DFT results

monoclinic CuAl(11-2) on hcp Lu(10-11) by r2SCAN+rVV10 → work of separation 2.98 J/m², shortest distance across 2.68 Å, contact potential 0.977 eV
P21/c Co2Al9(001) on R-3m CuFeO2(01-12) by r2SCAN+rVV10 → shortest distance across 1.80 Å, interface dipole -0.596 eV
cubic Co3Ga4Li (space group No. 229) by r2SCAN → volume 11.9 Å³/atom
P-6m2 GaSe(0001) on P42/mnm CoF2(100) by r2SCAN+rVV10 → work of separation 0.253 J/m², shortest distance across 3.10 Å, interface dipole -0.238 eV
cubic SrS(100)/cubic InP(100) by r2SCAN+rVV10 with HSE06 band edges → valence offset (film less substrate) -1.23 eV, conduction offset (film less substrate) 0.803 eV
CsCl-type NdZn(111) on a rhombohedral LiRhO2(0001) substrate by r2SCAN+rVV10 with HSE06 band edges (remark: this method failed a lab check: a barrier's change between two metals on one substrate; 4f levels left out) → electron barrier 0.564 eV, hole barrier 2.82 eV
1L-SnS/1L-SiH by HSE06 with r2SCAN's spin-orbit shift → calculated lower sheet's gap 2.91 eV, calculated upper sheet's gap 2.13 eV
rhombohedral Zr3O(0001) on cubic Mg3NF3(100) by r2SCAN+rVV10 → shortest distance across 2.20 Å, interface dipole 2.11 eV
cubic FeSi(110) on cubic La2Hf2O7(110) by r2SCAN+rVV10 → work of separation 1.08 J/m², shortest distance across 1.70 Å, interface dipole 2.20 eV
F-43m SiGe(110) on Cmc21 ZrGeTe4(010) by r2SCAN+rVV10 with HSE06 band edges → valence offset (film less substrate) 0.203 eV, conduction offset (film less substrate) 0.573 eV
Si/Si0.875Ge0.125 on Ge(001) by HSE06 + SOC → electron barrier from the first layer into the second 0.0971 eV, hole barrier from the first layer into the second -0.0716 eV, calculated first layer's gap 0.469 eV, calculated second layer's gap 0.494 eV
Pnma LaScO3(001) on Fm-3m PbS(110) by r2SCAN+rVV10 → work of separation 1.08 J/m², shortest distance across 2.29 Å, interface dipole -0.426 eV
rhombohedral C2HfTa (space group No. 166) by r2SCAN → shear modulus 220 GPa, Young's modulus 529 GPa [experimental value: C2HfTa (alloy, Fm-3m): Young's modulus = 559.3 GPa]
hexagonal MoTe2(0001)/cubic ZnGa2O4(111) by r2SCAN+rVV10 with HSE06 band edges → valence offset (film less substrate) 0.792 eV, conduction offset (film less substrate) -2.42 eV
cubic Ca3SnO(110) on cubic Si(110) by r2SCAN+rVV10 → work of separation 1.65 J/m², shortest distance across 2.76 Å, interface dipole -2.69 eV
orthorhombic CoGaGe2 (space group No. 63) by r2SCAN → formation energy 0.07 eV/atom